{"formula": "N3 Ti2 Zr1", "sg": "Fmmm", "xc": "DFT (PBEsol)", "lattice parameter along the a axis [Å]": 4.354, "lattice constant b [Å]": 4.357, "c lattice constant [Å]": 13.01, "crystal density [g/cc]": 6.162, "average distance from each atom to its closest neighbor [Å]": 2.086}
{"formula": "Eu1 Ge2 Ti1", "sg": "Cmmm", "xc": "PBE+U", "lattice parameter along the a axis [Å]": 6.002, "lattice constant b [Å]": 21.05, "c lattice constant [Å]": 8.393}
{"formula": "Ge2 Sb1 Sc1 Se5", "case": "2D slab", "xc": "DFT (PBEsol)", "lattice parameter along the a axis [Å]": 3.921, "average distance from each atom to its closest neighbor [Å]": 2.726, "distance between the outermost atomic planes [Å]": 12.96, "shortest Se–neighbor distance in the first coordination shell [Å]": 2.601, "longest Se–neighbour distance in the first coordination sphere [Å]": 2.973}
{"formula": "beta-SnSe", "case": "+1.6% biaxial strain in the (010) plane", "measured": "unstrained SnSe (orthorhombic distorted rock salt, Pnma): density = 6.18 g/cm³ (300 K)", "xc": "rev-vdW-DF2", "lattice parameter along the a axis [Å]": 4.332, "lattice constant b [Å]": 11.72, "c lattice constant [Å]": 4.342, "crystal density [g/cc]": 5.958, "average distance from each atom to its closest neighbor [Å]": 2.729, "shortest Sn–neighbor distance in the first coordination shell [Å]": 2.729}
{"formula": "CdAs2", "sg": "I4122", "measured": "a = 7.954, c = 4.678 Å, density = 5.8 g/cm³ (tetragonal)", "xc": "DFT (PBEsol)", "lattice parameter along the a axis [Å]": 7.944, "c lattice constant [Å]": 4.662, "crystal density [g/cc]": 5.921, "average distance from each atom to its closest neighbor [Å]": 2.530}
{"formula": "C1 N1 Ti2", "sg": "Pmm2", "case": "+0.8% uniaxial strain along [010]", "xc": "r2SCAN meta-GGA", "lattice parameter along the a axis [Å]": 2.678, "lattice constant b [Å]": 2.998, "c lattice constant [Å]": 5.136, "crystal density [g/cc]": 4.903, "average distance from each atom to its closest neighbor [Å]": 2.175, "shortest C–neighbor distance in the first coordination shell [Å]": 2.169}
{"formula": "Sb", "sg": "Pm-3m", "case": "at 6 GPa", "measured": "Sb (Pm-3m) at ambient pressure: a = 3.16 Å (diffraction); Sb (R-3m) at ambient pressure: density = 6.69 g/cm³ (300 K)", "xc": "r2SCAN meta-GGA", "lattice parameter along the a axis [Å]": 3.000, "crystal density [g/cc]": 7.489, "average distance from each atom to its closest neighbor [Å]": 3.000, "shortest Sb–neighbor distance in the first coordination shell [Å]": 3.000, "longest Sb–neighbour distance in the first coordination sphere [Å]": 3.000}
{"formula": "Fe4 Ga8 Gd1", "sg": "I4/mmm", "xc": "PBE+U", "lattice parameter along the a axis [Å]": 8.752, "c lattice constant [Å]": 5.070}
{"formula": "As3 Ga4 P1", "sg": "P-43m", "xc": "DFT (PBEsol)", "lattice parameter along the a axis [Å]": 5.606, "crystal density [g/cc]": 5.040, "average distance from each atom to its closest neighbor [Å]": 2.405}
{"formula": "SiGe", "sg": "R3m", "xc": "DFT (PBEsol)", "lattice parameter along the a axis [Å]": 3.922, "c lattice constant [Å]": 47.97, "crystal density [g/cc]": 3.925, "average distance from each atom to its closest neighbor [Å]": 2.384}
{"formula": "Hf2Zr2CN2", "sg": "R3m", "xc": "DFT (PBEsol)", "lattice parameter along the a axis [Å]": 3.216, "c lattice constant [Å]": 31.74, "crystal density [g/cc]": 10.16, "average distance from each atom to its closest neighbor [Å]": 2.252, "shortest N–neighbor distance in the first coordination shell [Å]": 2.233, "longest N–neighbour distance in the first coordination sphere [Å]": 2.315}
{"formula": "auricupride (AuCu3)", "case": "at 8 GPa", "measured": "AuCu3 (L1_2, Pm-3m) at ambient pressure: a = 3.743 Å (293 K)", "xc": "DFT (PBEsol)", "lattice parameter along the a axis [Å]": 3.664, "crystal density [g/cc]": 13.09, "average distance from each atom to its closest neighbor [Å]": 2.591, "shortest Cu–neighbor distance in the first coordination shell [Å]": 2.591, "longest Cu–neighbour distance in the first coordination sphere [Å]": 2.591, "volumetric strain [%]": -4.116}
{"formula": "Si4 Ta1 Ti1", "sg": "F222", "xc": "DFT-LDA", "lattice parameter along the a axis [Å]": 4.751, "lattice constant b [Å]": 8.207, "c lattice constant [Å]": 8.509, "crystal density [g/cc]": 6.829, "average distance from each atom to its closest neighbor [Å]": 2.516}
{"formula": "S4 Se2 Sn3", "sg": "P-3m1", "case": "P-3m1 order with 17% unlike pairs", "xc": "PBE+D3(BJ)", "lattice parameter along the a axis [Å]": 3.721, "c lattice constant [Å]": 17.58, "crystal density [g/cc]": 5.061, "average distance from each atom to its closest neighbor [Å]": 2.629}
{"formula": "Ni3Au2Cd3", "sg": "Pmmm", "case": "+1.6% biaxial strain in the (001) plane", "xc": "DFT (PBE)", "lattice parameter along the a axis [Å]": 3.964, "lattice constant b [Å]": 4.108, "c lattice constant [Å]": 7.968, "crystal density [g/cc]": 11.61, "average distance from each atom to its closest neighbor [Å]": 2.757, "shortest Ni–neighbor distance in the first coordination shell [Å]": 2.717}
{"formula": "O5 P1 Sb1", "sg": "C2/c", "measured": "a = 6.791, b = 8.033, c = 7.046 Å (diffraction structure determination, on the paper's own axes)", "xc": "DFT-LDA", "lattice parameter along the a axis [Å]": 6.714, "lattice constant b [Å]": 8.083, "c lattice constant [Å]": 7.022, "crystal density [g/cc]": 4.505, "average distance from each atom to its closest neighbor [Å]": 1.644, "angle between the a and c axes of the conventional cell [degrees]": 115.8}
{"formula": "nickeline (NiAs)", "case": "at 2.5 GPa", "measured": "NiAs (NiAs type (B8), P63/mmc) at ambient pressure: a = 3.62, c = 5.05 Å; NiAs (nickeline, P63/mmc) at ambient pressure: density = 7.79 g/cm³", "xc": "DFT (PBEsol)", "lattice parameter along the a axis [Å]": 3.582, "c lattice constant [Å]": 4.921, "crystal density [g/cc]": 8.115, "average distance from each atom to its closest neighbor [Å]": 2.406, "shortest Ni–neighbor distance in the first coordination shell [Å]": 2.406, "longest Ni–neighbour distance in the first coordination sphere [Å]": 2.461}
{"formula": "Hf4TiC2N3", "sg": "R3m", "xc": "r2SCAN meta-GGA", "lattice parameter along the a axis [Å]": 3.209, "c lattice constant [Å]": 38.94, "crystal density [g/cc]": 11.88, "average distance from each atom to its closest neighbor [Å]": 2.240, "shortest Ti–neighbor distance in the first coordination shell [Å]": 2.190, "longest Ti–neighbour distance in the first coordination sphere [Å]": 2.219}
{"formula": "Li1 Na1 Ni2 O4", "sg": "C2/m", "case": "+1% biaxial strain in the (001) plane", "xc": "DFT (PBE)", "lattice parameter along the a axis [Å]": 10.16, "lattice constant b [Å]": 2.863, "c lattice constant [Å]": 5.329, "crystal density [g/cc]": 4.565, "average distance from each atom to its closest neighbor [Å]": 2.001, "shortest Li–neighbor distance in the first coordination shell [Å]": 2.210}
{"formula": "CoTe", "sg": "P63/mmc", "measured": "a = 3.88, c = 5.37 Å (B8), density = 8.77 g/cm³ (B8)", "xc": "DFT (PBE)", "lattice parameter along the a axis [Å]": 3.911, "c lattice constant [Å]": 5.299, "crystal density [g/cc]": 8.825, "average distance from each atom to its closest neighbor [Å]": 2.618, "shortest Te–neighbor distance in the first coordination shell [Å]": 2.618, "longest Te–neighbour distance in the first coordination sphere [Å]": 2.618}
{"formula": "Cu1 Hf5 Sn3", "sg": "P63/mcm", "case": "+2.4% uniaxial strain along [0001]", "measured": "unstrained Cu1 Hf5 Sn3 (P63/mcm): a = 8.51 Å (X-ray powder diffraction)", "xc": "DFT (PBEsol)", "lattice parameter along the a axis [Å]": 8.438, "c lattice constant [Å]": 5.883, "crystal density [g/cc]": 12.01, "average distance from each atom to its closest neighbor [Å]": 2.798, "shortest Hf–neighbor distance in the first coordination shell [Å]": 2.656, "longest Hf–neighbour distance in the first coordination sphere [Å]": 3.126}
{"formula": "Al5 As5 Ga2 P2", "sg": "R3m", "case": "-4.5% uniaxial strain along [1-100]", "xc": "DFT (PBE)", "lattice parameter along the a axis [Å]": 3.893, "c lattice constant [Å]": 69.18, "crystal density [g/cc]": 3.787, "average distance from each atom to its closest neighbor [Å]": 2.412, "shortest Al–neighbor distance in the first coordination shell [Å]": 2.383, "longest Al–neighbour distance in the first coordination sphere [Å]": 2.478}
{"formula": "tetradymite-type Sb2SeTe2", "sg": "R-3m", "case": "+1.6% biaxial strain in the (0001) plane", "measured": "unstrained Sb2SeTe2 (R-3m): a = 4.188, c = 29.937 Å (302 K, diffraction)", "xc": "PBE+D3(BJ)", "lattice parameter along the a axis [Å]": 4.254, "c lattice constant [Å]": 28.81, "crystal density [g/cc]": 6.374, "average distance from each atom to its closest neighbor [Å]": 3.001, "shortest Se–neighbor distance in the first coordination shell [Å]": 3.007, "longest Se–neighbour distance in the first coordination sphere [Å]": 3.007}
{"formula": "O4 Ru1 Ta1", "sg": "P21/c", "case": "+2.4% uniaxial strain along [001]", "xc": "DFT (PBEsol)", "lattice parameter along the a axis [Å]": 4.894, "lattice constant b [Å]": 4.885, "c lattice constant [Å]": 5.083, "crystal density [g/cc]": 9.457, "average distance from each atom to its closest neighbor [Å]": 2.013, "shortest Ta–neighbor distance in the first coordination shell [Å]": 2.014}